Simulation summary

GaRuSr₂ (R3m, rhombohedral)
functional: PBEsol+DMFT
largest long-lived d-shell local moment in the paramagnetic state: 0.085 μB
max. instantaneous d moment: 1.380 μB
ratio of the quasiparticle effective mass to the band mass: 1.091

InAl3Sb4 (P3m1)
functional: DFT-HSE06
remark: without LO-TO splitting
highest Γ-point phonon frequency: 328 cm^-1

AgHg₂Te₄Tl (I4̄2m, tetragonal)
functional: DFT-r2SCAN
mass per unit volume: 7.177 g cm⁻³
⟨dNN⟩: 2.814 Å
length of lattice vector a: 6.565 Å
c-axis lattice parameter: 13.14 Å
⟨d⟩ from the Tl site to its 4 NNs: 2.897 Å

Co₃Ga₂MnW₂ (I4mm, tetragonal)
functional: DFT-PBEsol
remark: doubtful: the cell and its end members may not have kept one structure
mixing enthalpy with respect to P4/mmm WCo₂Ga and P4/mmm WMn₂Ga: 37.22 meV per atom

MgCd2Hg2S5 (Imm2)
functional: DFT-r2SCAN
softest optical mode frequency at q = 0 (negative if unstable): 20.55 cm^-1
average lattice thermal conductivity at room temperature: 1.545 W/(m K)
mean phonon thermal conductivity κph at room temperature, excluding phonon-isotope scattering: 1.575 W/(m K)

LiNaS₂Zn (P3m1, trigonal)
functional: DFT-PBEsol
remark: without LO-TO splitting
highest Γ-point phonon frequency: 440 cm^-1

ordered BaLaAs₀.₅P₀.₅ (Imma, orthorhombic)
functional: PET-OMAD-S (machine-learned potential)
softest optical mode frequency at q = 0 (negative if unstable): 53.95 cm^-1

AlInO₄Zn (Imma, orthorhombic)
functional: DFT-PBEsol
G_Hill: 78.40 GPa
Hill Young's modulus EH: 203.3 GPa
largest normal-mode wavenumber at the simulation cell's Brillouin-zone center: 645.9 cm^-1
mixing enthalpy with respect to Fd3̄m ZnAl₂O₄ and Fd3̄m ZnIn₂O₄: 64.92 meV per atom
Poisson's ratio νH in the Hill approximation: 0.297
aggregate compressional wave velocity VP: 6.833 km/s

AsNaSn (P3m1, trigonal)
functional: DFT (LDA)
G_Hill: 17.34 GPa
Hill Young's modulus EH: 43.92 GPa
C11: 76.05 GPa
C12: 22.30 GPa
C13: 15.69 GPa

As₂CdCuHgO₈ (P1, triclinic)
functional: DFT-HSE06
mass per unit volume: 5.886 g cm⁻³
⟨dNN⟩: 1.786 Å
length of lattice vector a: 5.033 Å
lattice constant b: 5.780 Å
c-axis lattice parameter: 7.120 Å
average distance from Cd to its 5 nearest neighbors: 2.281 Å

Ag₂O₆PV (C2/m, monoclinic), biaxial ε∥ = +2%, (010) plane
functional: DFT (LDA)
calculated Eg^dir: 1.968 eV

Al₃CoGa₂Nb₃ (P6̄2m, hexagonal)
functional: MACE-MPA-0 (machine-learned potential)
bulk modulus B0: 167 GPa

GeRu₄Zn₂Zr (P4/mmm, tetragonal)
functional: DFT-HSE06
calculated energy gap: 0.00 eV

Cs2PdH2 (I4/mmm)
functional: DFT (LDA)
remark: without LO-TO splitting
highest Γ-point phonon frequency: 1766 cm^-1

PtS₂ (R3̄m, rhombohedral), biaxial ε∥ = -3.6%, (0001) plane
functional: GFN1-xTB (tight binding)
remark: doubtful: it relaxed to a cell whose proportions differ from the given one's by over 8%
calculated energy gap: 0.00 eV
lab value: unstrained PtS2 (P-3m1): band gap 0.95 eV (layer-type structure)

Ag₂LiPdZr₈ (I4/mmm, tetragonal)
functional: DFT-PBEsol
DOS near EF (about ±0.4 eV): 0.745 states/eV per atom

C54 Si₂Ti, +2.4% [001] uniaxial strain
functional: SCAN+rVV10
remark: doubtful
strain-induced change in total energy: 9.266 meV per atom

AlTi₂Zn (P4/mmm, tetragonal)
functional: DFT-r2SCAN
phonon-limited in-plane resistivity ρab at room temperature: 22.38 uOhm cm
ρph(300 K) along c: 49.21 uOhm cm
total EPC strength λ: 0.409
electronic MFP λe (T = 300 K): 4.594 nm

bismuthinite (Bi₂S₃), -0.8% [001] uniaxial strain
functional: r2SCAN+D3(BJ)
cell volume per atom: 24.9 Å³/atom
lab value: unstrained Bi2S3 (Pnma): volume 25.35 Å³/atom (diffraction)

hcp Co (P63/mmc), +4.5% shear strain between [1-100] and [0001]
functional: PBEsol+SOC
DOS near EF (about ±0.2 eV): 0.879 states/eV per atom
maximum atom-resolved spin moment: 1.580 μB
maximum absolute site-resolved orbital moment m_orb: 0.068 μB
lab value: unstrained Co (P63/mmc): ordered moment 1.71 μB (powder, for Co)

Cs2K2Mg4SbAs3 (I4mm), +1.5% biaxial strain in the (001) plane
functional: mBJ
calculated energy gap: 2.10 eV

CdO (I4/m, tetragonal)
functional: DFT-HSE06
length of lattice vector a: 9.068 Å
c-axis lattice parameter: 3.763 Å
mass per unit volume: 5.514 g cm⁻³
⟨dNN⟩: 2.122 Å
d_min(Cd–first shell): 2.122 Å
distance from cadmium to the furthest atom in its first coordination sphere: 2.227 Å
lab value: CdO (rock salt, Fm-3m): density 8.2386 g/cm³ (300 K, X-ray density)

Ag₂Cu₄Pt (I4/mmm, tetragonal)
functional: rVV10
cell volume per atom: 16.0 Å³/atom

Sb₂V (I4/mcm, tetragonal), using the FeSb₂ cell parameters
functional: DFT-r2SCAN
⟨dNN⟩: 2.845 Å
⟨d⟩ from the V site to its 10 NNs: 2.856 Å

ordered Cd₀.₅Zn₀.₅GeBi₂ (I4̄, tetragonal)
functional: MACE-MPA-0 (machine-learned potential)
remark: without LO-TO splitting
highest Γ-point phonon frequency: 168 cm^-1

In4GeSb2Se (I-42m)
functional: PET-MAD-S 1.6+D3(BJ) (machine-learned potential)
G_Hill: 18.73 GPa
Hill Young's modulus EH: 49.66 GPa
C11: 61.61 GPa
C12: 39.54 GPa
C13: 39.76 GPa
C33: 66.46 GPa

Ru₃W (Pm3̄m, cubic)
functional: DFT-PBEsol
intrinsic resistivity at 300 K: 10.3 uOhm cm

SrCd2C3N6 (C2/m)
functional: DFT-PBEsol
static εr: 10.8

AgAuTi₆ (Pm3̄, cubic)
functional: r2SCAN-L
cell volume per atom: 16.7 Å³/atom

ordered BeSe₀.₅Te₀.₅ (I4̄2d, tetragonal)
functional: B3PW91
calculated energy gap: 3.39 eV

Ba2SrO3 (Immm), +3% uniaxial strain along [010]
functional: DD-r2SCANH
calculated energy gap: 4.84 eV

GaIrScTi (P4mm, tetragonal)
functional: MACE-MPA-0 (machine-learned potential)
bulk modulus B0: 119 GPa